Simulation summary

We ran PBEsol on monoclinic Cl2I4Rb2Zr (C2/m, No. 12) ((001) plane strained biaxially by +1.5%, remaining dimensions unchanged) and found that its theoretical minimum vertical band gap is 1.975 eV.

We ran HISS on YTlS2 (R-3m) (on the lattice of YTlSe2) and found that its theoretical minimum vertical band gap is 3.512 eV.

We ran HSE06 on GaPSSe3 (P1) and found that its theoretical minimum vertical band gap is 3.012 eV, its directional harmonic mean hole mass ⟨1/mh*⟩⁻¹ is 0.747 m₀, its G_VRH is 14.94 GPa, its Young's modulus (Voigt–Reuss–Hill average) is 36.09 GPa, its Voigt-Reuss-Hill Poisson ratio ν_VRH is 0.208 and its aggregate compressional wave velocity VP is 3.223 km/s.

We ran B3LYP on cubic AlRhSrZr (F-43m, No. 216) and found that its theoretical minimum vertical band gap is 1.609 eV.

When rhombohedral CaO3Zr (R3c, No. 161) is calculated with HSE06, the theoretical minimum vertical band gap is 6.198 eV.

We ran SCAN0 on trigonal O6PbSrTe (P312, No. 149) and found that its theoretical minimum vertical band gap is 4.377 eV.

When beta-cristobalite O2Si (I-42d, No. 122) ([100] axis strained by +3%, remaining dimensions unchanged) is calculated with RS-DDH, the theoretical minimum vertical band gap is 10.05 eV. Measurements on unstrained O2Si (P42/mnm) find an optical gap of 8.75 eV (single crystal, 290 K, optical absorption threshold).

When RbAuF6 (R-3m) is calculated with LDA, the theoretical minimum vertical band gap is 2.257 eV.

When orthorhombic I4Na2Pb (Cmmm, No. 65) (-2.4% equibiaxial strain in (001)) is calculated with HSE06, the theoretical minimum vertical band gap is 3.714 eV.

We ran HSE06+D3 on tetragonal H2NNa (P-42_1m, No. 113) (-1.5% equibiaxial strain in (001)) and found that its theoretical minimum vertical band gap is 4.096 eV, its strain energy per atom is 0.890 meV per atom and its ⟨σ∥⟩ (tension positive) is -0.853 GPa.

We ran HSE06 on tetragonal CsH2I4Rb (I422, No. 97) and found that its theoretical minimum vertical band gap is 4.739 eV, its G_VRH is 3.82 GPa, its Young's modulus (Voigt–Reuss–Hill average) is 9.85 GPa, its C11 is 13.53 GPa, its C12 is 8.13 GPa and its C13 is 4.54 GPa.

When cubic GeH4 (I-43m, No. 217) is calculated with HSE06+D3 (remark: doubtful: two programs disagree under rev-vdW-DF2), the theoretical minimum vertical band gap is 7.598 eV.

When monoclinic Cd2Cs2Po2S (C2/m, No. 12) is calculated with B1WC, the theoretical minimum vertical band gap is 1.790 eV.

We ran evGW0@r²SCAN on SnSiO3 (R-3) and found that its theoretical minimum vertical band gap is 4.940 eV.

We ran DD-RSH-CAM on Al2B3N5 (R3m) (-1.5% biaxial strain in the (0001) plane) and found that its theoretical minimum vertical band gap is 5.931 eV.

When rock-salt CaO (Fm-3m) (+2% biaxial strain in the (110) plane) is calculated with PBEsol0, the theoretical minimum vertical band gap is 6.334 eV, the strain energy per atom is 8.561 meV per atom and the ⟨σ∥⟩ (tension positive) is 4.933 GPa. When unstrained CaO (Fm-3m) is measured, the smallest direct gap is 7.08 eV (assigned to Γ though others put the least direct gap at X, at an unstated temperature).

When ScAl2N3 (Immm) is calculated with r2SCAN, the theoretical minimum vertical band gap is 2.714 eV.

We ran GW (G0W0 from r²SCAN) on rhombohedral Cd2Mg2S3Te (R3m, No. 160) and found that its theoretical minimum vertical band gap is 1.455 eV.

We ran HSE06 on ZrO2 (P42/nmc) (+1% uniaxial strain along [100]) and found that its theoretical minimum vertical band gap is 5.752 eV. As measured, ZrO2 (tetragonal, P42/nmc) has a smallest direct gap of 5.87 eV (film, nanostructure, 5 nm layers in Al2O3 nanolaminate, Al2O3 absorption subtracted, optical transmission and reflection).

We ran HSE06 on monoclinic Pb5SeTe4 (C2/m, No. 12) ((010) plane strained biaxially by +3%, remaining dimensions unchanged) and found that its theoretical minimum vertical band gap is 1.194 eV, its strain energy per atom is 17.75 meV per atom and its ⟨σ∥⟩ (tension positive) is 2.643 GPa.

We ran HSE06 on monoclinic As2AuCs4Cu (C2/m, No. 12) and found that its theoretical minimum vertical band gap is 1.728 eV.

We ran HSE06 on hexagonal Cd2HgS3 (P6_3mc, No. 186) and found that its theoretical minimum vertical band gap is 1.438 eV.

When trigonal LiSScTe (P3m1, No. 156) is calculated with r2SCAN, the theoretical minimum vertical band gap is 1.615 eV.

We ran rev-vdW-DF2 on trigonal Ba3O9SrTa2 (P-3m1, No. 164) (+1.2% equibiaxial strain in (10-10)) and found that its theoretical minimum vertical band gap is 3.587 eV.

We ran r2SCAN on SrGeTeO6 (P312) and found that its theoretical minimum vertical band gap is 4.197 eV.

We ran ωB97X on orthorhombic S4SnTi (P222_1, No. 17) and found that its theoretical minimum vertical band gap is 7.332 eV.

We ran r2SCAN on hexagonal OZn (P6_3mc, No. 186) ((11-20) plane strained biaxially by +1%, remaining dimensions unchanged) and found that its theoretical minimum vertical band gap is 1.103 eV. Experiment gives unstrained OZn (wurtzite, P63mc) a band gap of 3.37 eV.

We ran LDA on trigonal CdMgSSe (P3m1, No. 156) (-1% equibiaxial strain in (0001)) and found that its theoretical minimum vertical band gap is 1.308 eV.

When hexagonal AlCuS2 (P6_3/mmc, No. 194) (+1.2% [11-20] uniaxial strain) is calculated with GAM, the theoretical minimum vertical band gap is 2.022 eV. In the lab, unstrained AlCuS2 (chalcopyrite, I-42d) shows a band gap of 3.5 eV (298 K).

When ceria (CeO2) ([001] axis strained by +1.5%, remaining dimensions unchanged) is calculated with SOGGA, the theoretical minimum vertical band gap is 2.030 eV. In experiments on unstrained CeO2 (cubic fluorite, Fm-3m), the smallest direct gap is 3.27 eV (powder, UV-vis absorption).

We ran PBEsol on Al2AsSb (R3m) (-1% uniaxial strain along [11-20]) and found that its theoretical minimum vertical band gap is 0.371 eV.

When trigonal B3GaN4 (P3m1, No. 156) is calculated with N12, the theoretical minimum vertical band gap is 3.122 eV.